crystal	space group	system	expt.	functional	remark	result
CsBa<sub>2</sub>LuS<sub>4</sub>	Cmmm	-	-	r²SCAN+rVV10	-	frequency of the lowest-lying optical mode 50 cm⁻¹; maximum vibrational wavenumber 275 cm⁻¹
TiTaH<sub>3</sub>	Pmm2	-	-	DFT-PBEsol	-	ΔE<sub>f</sub> -0.4 eV per atom
MgAl	Pm-3m	-	-	DFT-r2SCAN	-	ΔE<sub>f</sub> 0.1 eV per atom
Cu<sub>2</sub>ZnZrTe<sub>4</sub>	P-42m	-	-	DFT-r2SCAN	-	clamped-ion dielectric permittivity ε(∞) 7.94; wavenumber of the lowest optical phonon at the Γ point 60 cm⁻¹; highest zone-centre vibrational frequency including the LO shift 252 cm⁻¹; dielectric factor 1/ε∞ − 1/ε0 in the Fröhlich coupling 0.0123
CdSbAsO6	P312	-	-	DFT-HSE06	-	total magnetic moment per atom 0.0 μ_B/atom
LiCo<sub>2</sub>Se<sub>4</sub>	P-3m1	-	-	DFT-PBE	-	total magnetic moment per atom 0.0 μ_B/atom
K<sub>2</sub>PdH<sub>2</sub>	Fdd2	-	-	DFT-r2SCAN	-	crystallographic density D<sub>x</sub> 2.68 g/cm3; atomisation energy per atom 2.37 eV per atom
KAg<sub>2</sub>PS<sub>4</sub>	I-42m	-	band gap = 2.92 eV (powder, optical absorption edge)	DFT-r2SCAN	-	theoretical electronic band gap 1.6 eV
CaCuSbH	P4/nmm	-	-	r²SCAN+rVV10	-	total magnetic moment per atom 0.0 μ_B/atom
Sr<sub>3</sub>GaN<sub>3</sub>	P6<sub>3</sub>/m	-	-	DFT-r2SCAN	-	theoretical minimum direct band gap 0.98 eV
Cs<sub>2</sub>MnGeCl<sub>6</sub>	Amm2	-	-	DFT-HSE06	-	theoretical minimum direct band gap 2.78 eV
SnI<sub>2</sub>	Pmmn	-	-	DFT-r2SCAN	-	CBM effective mass 0.24 m_0
CaAu<sub>2</sub>Si<sub>2</sub>	I4/mmm	-	-	DFT-r2SCAN	-	crystallographic density D<sub>x</sub> 8.63 g/cm3; energy above the convex hull of competing phases -4 meV atom⁻¹; atomisation energy per atom 4.16 eV per atom; electronic density of states at the Fermi level N(E<sub>F</sub>) 0.26 per eV per atom
ordered In<sub>0.5</sub>Ga<sub>0.5</sub>Se	R3m	-	-	r²SCAN+rVV10 with independent particles and r²SCAN+rVV10's gap, where absorption reaches 1 per μm	-	absorption onset (α = 1 μm⁻¹) 1.22 eV
SbTeBr	Pnma	-	-	r²SCAN+D4	-	crystallographic density D<sub>x</sub> 5.48 g/cm3; energy above the convex hull of competing phases 11 meV atom⁻¹
LuAgTe<sub>2</sub>	R-3m	-	-	DFT-HSE06	-	theoretical electronic band gap 1.4 eV
LuYTe<sub>6</sub>	Amm2	-	-	r²SCAN+rVV10	-	total magnetic moment per atom 0.0 μ_B/atom
CdI2-type HfS<sub>2</sub>	-	-	density = 6.18 g/cm³ (pycnometry)	r²SCAN+rVV10	-	crystallographic density D<sub>x</sub> 6.00 g/cm3; energy above the convex hull of competing phases -87 meV atom⁻¹; atomisation energy per atom 6.09 eV per atom
KAuS	Cmcm	-	-	DFT-HSE06	-	total magnetic moment per atom 0.0 μ_B/atom
RhVO<sub>4</sub>	Cmcm	-	-	DFT-HSE06	-	theoretical minimum direct band gap 2.36 eV
FeRhIr<sub>4</sub>	C2/m	-	-	DFT-r2SCAN	-	V/N 14 Å3/atom
Nb<sub>2</sub>Te	P4/nmm	-	-	phonons alone in r²SCAN, at 300 K	-	mean free path of conduction electrons at 300 K with the r2SCAN meta-GGA 2.6 nm
PtGeTe	P2<sub>1</sub>3	-	-	DFT-r2SCAN	-	total magnetic moment per atom 0.0 μ_B/atom
Cd<sub>2</sub>As<sub>3</sub>I	C2/c	-	-	DFT-r2SCAN	-	CBM effective mass 0.30 m_0
NaOH·H2O	Cc	-	-	DFT-HSE06	-	theoretical minimum direct band gap 6.02 eV
Cs2Au2BrCl5	I4mm	-	-	r²SCAN+rVV10 with independent particles and HSE06's gap, where absorption reaches 1 per μm	by direct transitions alone, 0.05 eV above the indirect gap	absorption onset (α = 1 μm⁻¹) 1.09 eV
2H-PbI<sub>2</sub>	P-3m1	start: r²SCAN	band gap = 2.55 eV (a direct gap, at about 4 K, from the exciton series)	G0W0 from r²SCAN	-	G0W0-corrected r2SCAN minimum direct band gap 3.46 eV; difference between the direct and fundamental band gaps (G0W0 from r2SCAN) 0.00 eV
Th2SnPo	R3m	-	-	DFT-PBEsol	-	logarithmically averaged phonon energy ħω_log 8.5 meV; λ<sub>ep</sub>⟨(ħω)²⟩ 18 meV²
MgCdZnP<sub>2</sub>	P3m1	-	-	DFT-r2SCAN	-	ΔE<sub>f</sub> -0.4 eV per atom
LiW<sub>2</sub>O<sub>6</sub>	Immm	-	-	DFT-r2SCAN	-	V/N 11 Å3/atom
ScO(OH)	R3m	-	-	a switching path (energies and Berry phases in r²SCAN+rVV10)	-	intrinsic coercive electric field E<sub>c</sub> 14.6 MV/cm
Ra2TiSnO6	P63mc	-	-	r²SCAN with independent particles and G0W0's gap	-	high-frequency dielectric constant ε<sub>∞</sub> in the independent-particle approximation 4.05; Abbe value 35.8; polarization anisotropy of the absorption onset 0.05 eV; optical absorption coefficient α at 230 nm 13.28 per μm